At the r2SCAN and r2SCAN+rVV10 level, CaSb₂S₄ in C2, no. 5 shows a refractive indices for light polarised (along b) of 2.397, a refractive indices for light polarised (at θ = 38° from z and φ = 180° from x) of 2.812 and a refractive indices for light polarised (at θ = 52° from z and φ = 0° from x) of 2.823.

According to r²SCAN, CrO₃ in Ama2, no. 40 has a refractive indices for light polarised (along a) of 2.277, a refractive indices for light polarised (along b) of 1.897 and a refractive indices for light polarised (along c) of 1.826. Experimentally, CrO3 (Ama2) has a refractive index of 1.722 (film, at 248 nm) and a refractive index of 1.874 (film, at 564 nm).

According to r²SCAN, Cu₂BaSiS₄ in I222, no. 23 has a refractive indices for light polarised (along a) of 2.427, a refractive indices for light polarised (along b) of 2.306 and a refractive indices for light polarised (along c) of 2.333.

According to r²SCAN, Al₂MgGeN₄ in I-42m, no. 121 has a refractive indices for light polarised (across c) of 2.102 and a refractive indices for light polarised (along c) of 2.151.

At the r²SCAN level, Ga₂ZnTe₃S in P1, no. 1 shows a refractive indices for light polarised (at θ = 54° from z and φ = −52° from x) of 2.803, a refractive indices for light polarised (at θ = 80° from z and φ = 46° from x) of 2.897 and a refractive indices for light polarised (at θ = 38° from z and φ = 149° from x) of 2.947.

At the r²SCAN level, Al₃LaSrO₇ in Cmm2, no. 35 shows a refractive indices for light polarised (along a) of 1.743, a refractive indices for light polarised (along b) of 1.781 and a refractive indices for light polarised (along c) of 1.761.

According to r²SCAN, InCdPS in R3m, no. 160 has a refractive indices for light polarised (across c) of 2.745 and a refractive indices for light polarised (along c) of 2.667.

According to r²SCAN, SrSbAsO6 in P312 has a refractive indices for light polarised (across c) of 1.862 and a refractive indices for light polarised (along c) of 1.693.

At the r²SCAN level, ordered HfSe₁.₅S₁.₅ in Pm, no. 6 shows a refractive indices for light polarised (at θ = 3° from z and φ = 180° from x) of 2.338, a refractive indices for light polarised (at θ = 87° from z and φ = 0° from x) of 2.928 and a refractive indices for light polarised (along b) of 3.005.

According to r²SCAN, InVO₈Se₂ in Pm, no. 6 has a refractive indices for light polarised (at θ = 85° from z and φ = 0° from x) of 1.830, a refractive indices for light polarised (at θ = 5° from z and φ = 180° from x) of 1.937 and a refractive indices for light polarised (along b) of 2.264.

At the r²SCAN level, ScCu₂YO₂Se₂ in P4mm, no. 99 shows a refractive indices for light polarised (across c) of 2.861 and a refractive indices for light polarised (along c) of 2.671.

According to r²SCAN, Mg2AsPO7 in Cm has a refractive indices for light polarised (along b) of 1.657, a refractive indices for light polarised (at θ = 9° from z and φ = 0° from x) of 1.664 and a refractive indices for light polarised (at θ = 81° from z and φ = 180° from x) of 1.701.

According to r²SCAN, Pb₅I₂F₈ in R3m, no. 160 has a refractive indices for light polarised (across c) of 2.090 and a refractive indices for light polarised (along c) of 2.124.

According to r²SCAN, Ge₄SiS₆ in Cc, no. 9 has a refractive indices for light polarised (at θ = 82° from z and φ = 180° from x) of 2.623, a refractive indices for light polarised (along b) of 2.743 and a refractive indices for light polarised (at θ = 8° from z and φ = 0° from x) of 2.811.

According to r²SCAN, ZrTe₅ in Cm, no. 8 has a refractive indices for light polarised (at θ = 1° from z and φ = 180° from x) of 2.783, a refractive indices for light polarised (along b) of 5.279 and a refractive indices for light polarised (at θ = 89° from z and φ = 0° from x) of 5.394.

According to r²SCAN, Y2Ti2O7 in Cmc21 has a refractive indices for light polarised (along a) of 2.218, a refractive indices for light polarised (along b) of 2.181 and a refractive indices for light polarised (along c) of 2.178. Measurements on Y2Ti2O7 (Fd-3m) find a refractive index of 2.34 (quoted bulk value).

According to r²SCAN, BeCdTe₂ in I-42d, no. 122 has a refractive indices for light polarised (across c) of 2.745 and a refractive indices for light polarised (along c) of 2.652.

At the r2SCAN and r2SCAN+rVV10 level, NbTaBaS₆ in P3, no. 143 shows a refractive indices for light polarised (across c) of 3.089 and a refractive indices for light polarised (along c) of 2.447.

According to r2SCAN and r2SCAN+rVV10, W2SeS3 in Pm has a refractive indices for light polarised (at θ = 0° from z and φ = 0° from x) of 2.388, a refractive indices for light polarised (along a) of 3.688 and a refractive indices for light polarised (along b) of 3.691.

According to r²SCAN, Ca3Ti2O7 in Cmc21 has a refractive indices for light polarised (along a) of 2.183, a refractive indices for light polarised (along b) of 2.226 and a refractive indices for light polarised (along c) of 2.218. Experimentally, Ca3Ti2O7 (Cmc21) has a refractive index of 2.22 (at 589 nm, in the basal plane) and a refractive index of 2.16 (at 589 nm, along c).

At the r²SCAN level, Ba₄Sb₂O in I4mm, no. 107 shows a refractive indices for light polarised (across c) of 2.843 and a refractive indices for light polarised (along c) of 2.766.

According to r2SCAN and r2SCAN+rVV10, ordered Mg₀.₂Cd₀.₈S in R3m, no. 160 has a refractive indices for light polarised (across c) of 2.258 and a refractive indices for light polarised (along c) of 2.245.

According to r²SCAN, Ag4ZrSe4 in I-42m has a refractive indices for light polarised (across c) of 2.650 and a refractive indices for light polarised (along c) of 2.606.

At the r²SCAN level, MgCd3Te4 in I-42m shows a refractive indices for light polarised (across c) of 2.584 and a refractive indices for light polarised (along c) of 2.581.